Computed values

compound, symmetry, system, experiment, method, remark, result
RhO2, P42/mnm, at 1.5 GPa, -, GGA-PBEsol, -, electronic DOS in a window of about ±0.2 eV centered on the Fermi energy 0.596 states/eV per atom; direction-averaged Drude plasma frequency 3.770 eV; ab-plane unscreened plasma frequency 3.946 eV; c-axis unscreened plasma energy 3.390 eV; ρ_0λ averaged over transport directions 10.95 10⁻¹⁶ Ω m²; in-plane ρ_0 × λ (⊥ c) 10.51 10⁻¹⁶ Ω m²
N2SiZn, "R-3m, No. 166", (11-20)-plane biaxial strain: -1%, -, GGA-PBEsol, -, longitudinal wave velocity of the polycrystalline aggregate 8.722 km/s; polycrystalline transverse sound velocity 4.816 km/s; θ_D from elastic constants 786.0 K
NaCl-type SeY, -, -, volume 23.76 Å³/atom (diffraction), PET-MAD-S 1.6 (machine-learned potential), -, volume per atom 24 Å3/atom
N3TiZr2, "I4/mmm, No. 139", in the unit cell of HfZr2N3, -, r²SCAN, -, calculated E_g 0.0 eV
AlGaSb2, "P-4m2, No. 115", -, -, GGA-PBEsol, without LO-TO splitting, highest Γ-point phonon frequency 334 1/cm
AgCl6Cs2In double perovskite, -, in the unit cell of Cs2AgBiCl6, -, GGA-PBEsol, -, lowest q = 0 optical phonon frequency ν_opt (minus sign if imaginary) 35.90 1/cm; extraordinary minus ordinary refractive index 0.000
Al2AsP, "P-4m2, No. 115", (001)-plane biaxial strain: +3%, -, PET-MAD-S 1.6 (machine-learned potential), -, energy difference ΔE with respect to the unstrained lattice 13.19 meV atom⁻¹; mean in-plane stress (negative in compression) 3.179 GPa
hexagonal diamond Si, "P6_3/mmc, No. 194", -, "band gap 1.2 eV (4-layer polytype, optical transmission)", GW (G0W0@LDA), -, calculated E_g 1.0 eV